* CdCoO2 in P4/mmm: rev-vdW-DF2 volume 11.4 Å³/atom
* GeSi5 in Imm2, at 2 GPa: PET-OMat-S (machine-learned potential) volume 20.4 Å³/atom
* CuAlCl2Br2 in Cm, -1% uniaxial strain along [010]: PBE+D3(BJ) volume 23.1 Å³/atom
* WSiC2 in P3m1: MACE-MPA-0 (machine-learned potential) volume 11.4 Å³/atom
* Ga2PAs in Cm, (010)-plane biaxial strain: +2.4%: GGA-PBEsol volume 22.4 Å³/atom
* Ga6P2AsSb3 in Pmm2: PET-OMAD-S (machine-learned potential) volume 24.5 Å³/atom
* NiSe in P42/mmc, -1.5% uniaxial strain along [001]: PET-OMat-S (machine-learned potential) volume 18.8 Å³/atom; vs observed: unstrained NiSe (P63/mmc): volume 15.51 Å³/atom (diffraction)
* Ti2PN in P4/mmm: GGA-PBE volume 12.7 Å³/atom
* ZnPbS2 in P4/nmm, at 2 GPa: rVV10 volume 24.0 Å³/atom
* WSi2 in Fm-3m: MACE-MPA-0 (machine-learned potential) volume 16.3 Å³/atom; vs observed: WSi2 (I4/mmm): volume 13.48 Å³/atom (diffraction)
* Ti2N2ClBr in Pmm2: optB88-vdW volume 17.6 Å³/atom
* CaSiN2 (calcium silicon nitride) in P-6m2: rev-vdW-DF2 volume 18.9 Å³/atom; vs observed: CaSiN2 (Pbca): volume 12.11 Å³/atom (150 K, diffraction)
* bcc elemental sodium: rVV10 volume 35.3 Å³/atom; vs observed: volume 37.98 Å³/atom (78 K, diffraction)
* HfTi2SiO8 in P2/m: SevenNet-l3i5 (machine-learned potential) volume 10.5 Å³/atom
* AgNiAsCl in R3m: GGA-PBEsol volume 17.3 Å³/atom
* In2Ga3N5 in R-3m: GGA-PBEsol volume 10.7 Å³/atom